Calculated properties

At the PBEsol0 level, cubic TiS2 (space group Fd-3m) (-2.25% biaxial strain in the (110) plane) shows an atomic volume of 18.2 Å3/atom. In experiments on unstrained TiS2 (C2/m), the volume is 39.12 Å³/atom (diffraction).

According to HSE, Sr6AsP3 (space group Cm) (remark: doubtful: it relaxed to a cell whose proportions differ from the given one's by over 8%) has a CBM effective mass of 0.73 m₀.

According to r²SCAN+D3(BJ), GaB2N2P (space group P3m1) (at the lattice parameters of AlB2N2P) has a mean nearest-neighbour (NN) spacing of 1.787 Å and a mean radius of the first coordination shell around the gallium site of 2.095 Å.

According to GGA-PBEsol, YCuNiGe2 (space group I-4m2) has a compression modulus of 124 GPa.

At the r²SCAN level, LaInGa (space group P3m1) shows an atomic volume of 26.8 Å3/atom.

At the r²SCAN level, ZrAuAl (space group P63/mmc) (+3% uniaxial deformation along [11-20]) shows an a-axis lattice constant of 4.485 Å, a unit cell dimension c of 6.287 Å, a crystallographic density Dx of 9.452 g/cm3, a mean nearest-neighbour (NN) spacing of 2.724 Å, a shortest Au nearest-neighbour distance of 2.580 Å and a maximum first-shell bond length around gold of 2.616 Å.

According to rVV10, CaMgBiI (space group R-3m) (remark: without LO-TO splitting) has a highest optical phonon frequency at Γ of 235 1/cm.

According to LAK, BaPtGe3 (space group I4mm) has a DOS within ~0.2 eV of EF of 0.353 states/eV per atom.

At the GGA-PBEsol level, Ca2AlNbO6 (space group I4/m) (at the lattice parameters of Sr2AlNbO6) shows a softest optical mode frequency at q = 0 (negative if unstable) of -109.7 1/cm.

According to GGA-PBEsol, YNiAuZn (space group R3m) (+2.25% biaxial strain parallel to (0001)) has a softest optical mode frequency at q = 0 (negative if unstable) of 85.21 1/cm.

According to PET-OMat-S (machine-learned potential), KRb3Sr4Bi3As (space group I4mm) has a highest Γ-point phonon frequency of the simulation cell of 144.4 1/cm and an E_mix (ref. KRb3Sr4Bi4 and KRb3Sr4As4, both I4mm) of 8.059 meV atom⁻¹.

At the rSCAN level, AuInSb (space group P4/nmm) shows a DOS within ~0.2 eV of EF of 0.330 states/eV per atom.

At the r²SCAN level, ZnScSe2 (space group P4/mmm) shows a formation energy of -1.20 eV per atom.

According to GGA-PBEsol, Y2ScInN4 (space group Pmmm) has a hole effective mass (harmonic mean over directions) of 0.412 m₀, a G_VRH of 119.4 GPa, an E_Hill of 292.4 GPa, a Poisson's ratio (Hill) of 0.224 and an aggregate compressional wave velocity VP of 7.361 km s⁻¹.

At the rVV10 level, TiMoCAs (space group P-6m2) shows a formation energy of -0.50 eV per atom.

At the SevenNet-0 (machine-learned potential) level, Ga4GeBi2Se (space group I-42m) shows a compression modulus of 34 GPa.

According to PET-OMAD-S (machine-learned potential), Pd3In (space group Pm-3m) ([001] axis strained by +2%, remaining dimensions unchanged) has a strain-induced change in total energy of 3.520 meV atom⁻¹ and a uniaxial stress σ (positive in tension) of 3.509 GPa.

At the PET-OMAD-S (machine-learned potential) level, In2AlNAs2 (space group P3m1) shows an elastic stiffness constant C44 of 26.53 GPa, a Poisson's ratio (Hill) of 0.318, an empirical-model Hv of 4.513 GPa, an aggregate compressional wave velocity VP of 4.594 km s⁻¹, a polycrystalline shear wave velocity of 2.371 km s⁻¹ and a θD from the mean sound velocity of 282.6 K.

According to PET-MAD-S 1.6 (machine-learned potential), Li2InAlSeS3 (space group P1) (+1.6% biaxial strain parallel to (001)) has a strain-induced change in total energy of 1.494 meV atom⁻¹ and a mean biaxial stress (tension positive) of 0.660 GPa.

At the r²SCAN level, Ru3Zn2Si (space group Cmmm) shows a softest optical mode frequency at q = 0 (negative if unstable) of 64.74 1/cm.

According to r²SCAN, Au3SF2 (space group Immm) has a calculated bandgap of 0.00 eV.

At the WC level, chalcopyrite ZnSiN2 (remark: doubtful: it includes the strain energy of another functional's geometry) shows a formation energy of -0.86 eV per atom.

At the r²SCAN level, MgLuAlO4 (space group Imma) shows a static dielectric constant of 12.1.

At the r²SCAN level, Cs3RbCu2P2 (space group Pm) (remark: without LO-TO splitting) shows a highest optical phonon frequency at Γ of 340 1/cm.